hexagonal Pd$_{6}$GeSi$_{2}$ (P$\bar{6}$), uniaxially strained by +2% along [0001] / SCAN / strain energy per atom 1.237 meV per atom / uniaxial stress (+ tensile, − compressive) 1.536 GPa
trigonal InGaAs$_{2}$ (P3m1) / PET-OMat-S (machine-learned potential) / volume per atom 26.8 Å^3/atom
monoclinic Mg$_{7}$ZnO$_{8}$ (P2/m), (010) biaxial strain, ε = +1.5% / PBE / computed band-gap energy 3.41 eV
elpasolite CLLC, at p = 3 GPa / rSCAN / computed min. direct gap 5.389 eV
RuMoN2 (R-3m) / LDA / DOS near E$_{F}$ (about ±0.2 eV) 0.673 states/eV per atom / mean Fermi velocity ⟨v$_{F}$⟩ 4.744 10⁵ m/s
tetragonal Cs$_{2}$LiGaI$_{6}$ (P4/mmm) / MACE-MPA-0 (machine-learned potential) (remark: doubtful: it relaxed to a cell whose proportions differ from the given one's by over 8%) / volume per atom 43.8 Å^3/atom
tetragonal PZT 50/50 (P4/mmm) / revPBE (remark: doubtful: it includes the strain energy of another functional's geometry) / ΔE$_{f}$ -2.27 eV atom⁻¹
BaSe (Fm-3m), on the lattice of BaTe / PBE / computed band-gap energy 2.16 eV [experimental value: unstrained BaSe (cubic): band gap 3.6 eV (70 K, direct)]
rutile tin dioxide (P4$_{2}$/mnm) / PBE (remark: without LO-TO splitting) / highest Γ-point phonon frequency 707 cm⁻¹ [experimental value: highest zone-centre phonon 776 cm⁻¹ (rutile, single crystal, B2g, Raman)]
monoclinic TiTaW$_{2}$N$_{4}$ (P2/m), at p = 2.5 GPa / PBE / cell length a 5.310 Å / unit cell dimension b 3.044 Å / unit-cell edge length c 5.326 Å / density 13.31 g/cm³ / average distance from each atom to its closest neighbor 2.148 Å / W-site bond length averaged over the 6 nearest neighbours 2.185 Å
tetragonal hafnium silicate (I4$_{1}$/a), at the lattice parameters of HfGeO$_{4}$ / HSE06@PBE / computed band-gap energy 6.62 eV [experimental value: unstrained HfSiO4 (amorphous): band gap 6.0 eV]
trigonal Ni$_{2}$In$_{3}$ (P$\bar{3}$m1) / PBE / volume per atom 18.3 Å^3/atom [experimental value: volume 17.65 Å³/atom (diffraction)]
MgZnSe2 (R-3m) / PBEsol / bulk elastic modulus 73 GPa
orthorhombic CoCuSi$_{2}$ (Pmn2$_{1}$), (100) biaxial strain, ε = -1.5% / PBE / volume per atom 12.4 Å^3/atom
Co2Ni2ZnSn11 (P2/m) / PBE / net magnetic moment μ 0.00 Bohr magnetons per atom
monoclinic SnSi$_{7}$ (Pm), (100) biaxial strain, ε = +0.75% / PET-OMat-S (machine-learned potential) / lowest zone-centre optic mode frequency (negative when imaginary) 62.79 cm⁻¹
HfTi2TaSi8 (Pm) / PET-MAD-S 1.6 (machine-learned potential) / volume per atom 14.7 Å^3/atom
trigonal CoNiCu (P3m1), uniaxially strained by -3% along [1$\bar{1}$00] / PET-OMat-S (machine-learned potential) / volume per atom 11.0 Å^3/atom
tetragonal InPS$_{4}$ (I$\bar{4}$), uniaxially strained by +2% along [100] / PBE / static dielectric constant κ 9.0
orthorhombic PrCoInSn$_{3}$ (Cmmm) / PBE / volume per atom 24.5 Å^3/atom
tetragonal La$_{3}$Ti$_{2}$AlO$_{9}$ (P4/mmm) / MACE-MPA-0 (machine-learned potential) / lowest zone-centre optic mode frequency (negative when imaginary) 24.78 cm⁻¹
hexagonal Cs$_{3}$CuO (P6$_{3}$/mmc), uniaxially strained by +0.5% along [1$\bar{1}$00] / HSE06 / computed band-gap energy 2.42 eV
monoclinic Na$_{5}$InS$_{4}$ (P2$_{1}$/m), under biaxial strain of +1.5% in the (010) plane, other dimensions fixed / PBEsol / average distance from each atom to its closest neighbor 2.631 Å / shortest In–X distance (X in the first shell) 2.475 Å / longest In bond length in the first coordination shell 2.498 Å
rhombohedral Hg$_{6}$ZnSeTe$_{6}$ (R3m), uniaxially strained by +2% along [0001] / optB88-vdW / strain energy per atom 2.329 meV per atom / uniaxial stress (+ tensile, − compressive) 1.074 GPa